Simulation summary

Calculations on orthorhombic Ni3In3Sb2 (Pmm2) with PBE yield a density of 7.479 g/cm³, a mean distance to the nearest neighbour of 2.627 Å, a lattice constant a of 4.636 Å, a lattice constant b of 8.127 Å, a lattice constant c of 4.503 Å and a mean distance from the Ni site to its first shell of neighbours of 2.718 Å. Calculations on SnSiC2 (R3m) with GLLB-SC yield a mean electron effective mass of 0.33 m_e. Calculations on hexagonal holmium diboride (P6/mmm) (+2% biaxial strain in the (0001) plane, other dimensions held) with WC (remark: doubtful) yield a density of states within about 0.2 eV of the Fermi level of 4.825 states/eV per atom and a spin polarisation near the Fermi level of -92.98 %. With rev-vdW-DF2, we obtain for orthorhombic ordered W0.25Mo0.75Te2 (Imm2) (+3% shear strain between [001] and [010]) a hole mass (harmonic mean over directions) of 1.528 m_e, an energy relative to the unstrained cell of 1.464 meV/atom and a shear stress of 0.604 GPa. Calculations on monoclinic ordered PtNi3Ge0.5Si3.5 (Pm) (at 5 GPa) with PBE yield a longest distance from Ni to its first shell of neighbours of 2.821 Å and a change in volume of -2.828 %. Calculations on tetragonal Al5YN6 (P4/mmm) with MS2 yield a computed smallest direct gap of 0.926 eV. With r²SCAN, we obtain for tetragonal ordered HfSn0.5Si0.5O4 (I-4m2) a volume of 12 Å³/atom. Calculations on HfTaNbC3 (P3m1) (-3% uniaxial strain along [0001], other dimensions held) with PBE yield a density of states within about 0.2 eV of the Fermi level of 0.262 states/eV per atom, an energy relative to the unstrained cell of 19.07 meV/atom and a uniaxial stress, positive in tension of -16.95 GPa. Calculations on Mg2GeO4 (P-3m1) (-1.6% uniaxial strain along [11-20]) with PBE yield a hole mass (harmonic mean over directions) of 5.047 m_e, an energy relative to the unstrained cell of 1.281 meV/atom and a uniaxial stress, positive in tension of -2.109 GPa. With PBE, we obtain for orthorhombic TiMo (Cmmm) (-2.4% uniaxial strain along [010], other dimensions held) a density of states within about 0.2 eV of the Fermi level of 1.245 states/eV per atom, a mean Fermi velocity of 4.372 10⁵ m/s, an energy relative to the unstrained cell of 8.365 meV/atom and a uniaxial stress, positive in tension of -6.230 GPa. Calculations on Heusler Ni2MnGe with PBE yield a volume of 12 Å³/atom. With r²SCAN, we obtain for orthorhombic In2GaSb3 (Imm2) (-3% uniaxial strain along [010]) an energy relative to the unstrained cell of 6.838 meV/atom and a uniaxial stress, positive in tension of -2.195 GPa. Calculations on orthorhombic NiGe (Pnma) (-1% uniaxial strain along [010]) with PBE yield a density of states within about 0.2 eV of the Fermi level of 0.300 states/eV per atom, an energy relative to the unstrained cell of 0.463 meV/atom and a uniaxial stress, positive in tension of -0.937 GPa. Calculations on a nanosheet of molybdenum trisulphide with HSE06 yield an ionization energy of 6.6 eV. With HSEsol, we obtain for a sheet of SnO (+4.8% uniaxial strain along a shortest lattice vector, other dimensions held) an ionization energy of 5.9 eV. With SevenNet-0 (machine-learned potential), we obtain for Al3P2As (P3m1) (-0.75% uniaxial strain along [0001]) (remark: without LO-TO splitting) a highest zone-center phonon frequency of 411 cm-1. With HSE06@PBE, we obtain for trigonal In2AlP3 (P3m1) a computed band gap of 2.0 eV. Calculations on w-aluminum nitride (-4.5% uniaxial strain along [11-20], other dimensions held) with GW (G0W0@PBE) yield a computed smallest direct gap of 6.069 eV. Experimentally, unstrained AlN (2H, P63mc) has a band gap of 6.2 eV (300 K). Calculations on trigonal ScInAl2O6 (P-3m1) with MACE-MPA-0 (machine-learned potential) (remark: without LO-TO splitting) yield a highest zone-center phonon frequency of 738 cm-1. With HSE06, we obtain for orthorhombic KFeHf2O6 (Amm2) (remark: not the ground state) a net magnetic moment of 0.5 μB/atom. With WC, we obtain for tetragonal ordered Ga0.5Al0.5N (P4/mmm) (+1.6% biaxial strain in the (001) plane) a volume of 9 Å³/atom. With PBEsol, we obtain for PtFeNiAl (F-43m) a net magnetic moment of 0.8 μB/atom. With PET-OMat-S (machine-learned potential), we obtain for bcc platinum a volume of 16 Å³/atom. In the lab, Pt (Fm-3m) shows a volume of 15.09 Å³/atom (diffraction). With LDA, we obtain for zinc-blende ZnO (-4.5% biaxial strain in the (110) plane) (remark: without LO-TO splitting) a highest zone-center phonon frequency of 484 cm-1. In the lab, ZnO (P63mc) shows a highest zone-centre phonon of 552 cm⁻¹ (the silent B1 mode, at 10 K, by inelastic neutron scattering, on a single crystal).